At the r²SCAN level, Ag3 Cl2 Cs4 In1 Te4 (C222, orthorhombic) shows a computed energy band gap of 1.27 eV.
According to HSEsol, BaTiS3 (P63mc) has a computed energy band gap of 0.58 eV. As measured, BaTiS3 (quasi-1D hexagonal, P63cm) has a band gap of 0.28 eV (optical absorption).
At the r²SCAN level, Lu2C2Te (C2/m) shows a computed energy band gap of 0.00 eV.
According to HSE06, Br5 Cd1 Cs3 (I4/mcm, tetragonal) has a computed energy band gap of 4.35 eV.